K3B2Ta3O12 (P-62m): calculated and measured properties

### Lattice constant c
| source | value | notes |
|---|---|---|
| DFT (r2SCAN) | 3.909 Å | calculated |
| DFT (PBEsol) | 3.905 Å | calculated |
| experiment | 3.899 Å | diffraction |
| experiment | 3.899 Å | single crystal, 298 K, X-ray diffraction |

### Density
| source | value | notes |
|---|---|---|
| r2SCAN+rVV10 | 5.58 g/cm³ | calculated |
| hybrid DFT (HSE06) | 5.55 g/cm³ | calculated |
| DFT (PBEsol) | 5.518 g/cm³ | calculated |
| DFT (r2SCAN) | 5.54 g/cm³ | calculated |
| r2SCANh | 5.58 g/cm³ | calculated |
| DFT (PBE) | 5.39 g/cm³ | calculated |
| experiment | 5.61 g/cm³ | single crystal, measured density |